formula; space group; theory; average volume per atom [Å3/atom]; experiment
Ba₂H₃I; P3̄m1, No. 164; r²SCANh; 23.7; -
Li₄Ca(BO₃)₂; Pnnm, No. 58; r2SCAN meta-GGA; 9.9; -
ScB2CO6; P-1; r2SCAN meta-GGA; 11.0; -
FeTcF₇; P1̄, No. 2; r²SCAN+U; 12.4; -
HfNi12Ga3; P4/mmm; r2SCAN meta-GGA; 11.5; -
Rb₂GdCl₅; Cmcm, No. 63; r²SCAN+rVV10; 30.9; -
TlReOCl4; C2/m; r²SCAN+rVV10; 22.6; -
CdSb; P21/c; r2SCAN meta-GGA; 31.3; CdSb (Pbca): volume 28.46 Å³/atom (diffraction)
Ge(TeO3)2; P21/c; HSE06 hybrid DFT; 15.5; volume 14.81 Å³/atom (293 K, diffraction)
Ti2CrC2N; P-3m1; r2SCAN meta-GGA; 9.5; -
RbAu; P63/mmc; GGA-PBE; 56.0; RbAu (Pm-3m): volume 34.41 Å³/atom (293 K, diffraction)
Th3Fe3Sb4; I-43d; r2SCAN meta-GGA; 23.0; -